DFT results

We ran r2SCAN+U+rVV10 on monoclinic V3BiO6 [#12] and found that its magnetic moment per atom is 0.00 Bohr magnetons per atom. When orthorhombic TiCa4As4 [#19] is calculated with DFT-r2SCAN, the magnetic moment per atom is 0.00 Bohr magnetons per atom. When orthorhombic V2O5 [#62] is calculated with DFT-r2SCAN, the formation energy is -2.47 eV atom⁻¹. When V2O5 (Pmmn) is measured, the formation enthalpy is -373 kcal/mol (298 K). When monoclinic TaBF8 [#12] is calculated with DFT-r2SCAN, the calculated density is 3.61 g cm⁻³, the ΔE vs. competing phases is 29 meV per atom and the cohesive energy (E_coh) is 5.37 eV atom⁻¹. We ran r2SCAN+D4 on trigonal CdC2Br2 [#164] and found that its bulk modulus B is 41 GPa. When tetragonal Hg2Rb3Cl7 [#139] is calculated with HSEsol, the formation energy is -1.43 eV atom⁻¹. We ran DFT-r2SCAN on tetragonal MnErSi [#129] and found that its calculated density is 7.42 g cm⁻³ and its D(EF) is 0.538 per eV per atom. When the (103) surface of CuZnSiPSe2 [I-42d] is calculated with r2SCAN+rVV10 (remark: may be polar), the γ_surf is 0.79 J/m². We ran r2SCAN+U on triclinic V17Ti7O56 [#2] (remark: the magnetic order is undecided) and found that its maximum atomic magnetic moment μ_max is 0.74 Bohr magnetons, its spontaneous magnetization is 0.01 T and its magnetic energy difference ΔE = E_other − EFM (lowest-energy other order) is 0.0 meV per magnetic atom. We ran DFT-r2SCAN on triclinic TeO3 [#2] and found that its calculated energy gap is 1.48 eV. Experiment gives TeO3 (R-3c) an optical gap of 3.1 eV (at an unstated temperature, by diffuse reflectance). When γ-GaSe [#160] is calculated with DFT-HSE06, the calculated minimum vertical gap between the valence and conduction bands is 1.84 eV and the calculated Eg^SOC is 1.82 eV. Measurements on it find a band gap of 2.01 eV (295 K, photoluminescence peak) and a band gap of 2.0 eV. We ran r2SCAN+rVV10 on monoclinic CrK2Se3 [#15] and found that its V/N is 28.2 Å³/atom.